HSE06 predicts that VMnPt₄Al₂ in P4mm has a N(E) within ~0.4 eV of E_F of 0.225 states/eV per atom and a maximum local spin moment of 4.246 Bohr magnetons.
r2SCAN+D3(BJ) gives AsFCl₂ in Cm (remark: doubtful: it relaxed to a cell whose proportions differ from the given one's by over 8%) an orientationally averaged effective hole mass (harmonic average) of 1.560 m_e, a Voigt–Reuss–Hill shear modulus of 4.00 GPa, a modulus of elasticity (Hill average) of 10.40 GPa and a Poisson's ratio (Voigt–Reuss–Hill average) of 0.300.
MACE-MPA-0 (machine-learned potential) gives MnFe₅Pd₂ in Pmmm a cell volume per atom of 13.2 Å³/atom.
r2SCAN predicts that Zr₈V in I4/mmm (remark: not the ground state; doubtful) has a density of 6.554 g/cm3, a mean nearest-neighbour distance of 2.976 Å, a length of lattice vector a of 11.11 Å, a c lattice constant of 3.204 Å and a mean bond length between the V site and its 8 nearest neighbours of 2.901 Å.
B3PW91 predicts that AgAlS₂ (silver aluminium sulfide) in P3m1 (+1% [112̄0] uniaxial strain, lateral dimensions fixed) has a calculated lowest direct bandgap of 3.193 eV. As measured, AgAlS2 (I-42d) has a band gap of 3.19 eV (the energy of the direct band-edge exciton, at 300 K, by thermoreflectance spectroscopy, on a single crystal).
r2SCAN predicts that Hf₁₁Ru in Immm (-3.6% biaxial strain parallel to (010)) has a longest Ru bond length in the first coordination shell of 2.850 Å and a perpendicular strain ε_⊥ along the (010) normal of 5.330 %.
r2SCAN+D3(BJ) predicts that C2Cl3N in Cmc21 (at 3 GPa) has an orientationally averaged effective hole mass (harmonic average) of 1.732 m_e.
PBEsol predicts that ReCr₅ in Cmmm has an E_f of 0.02 eV per atom.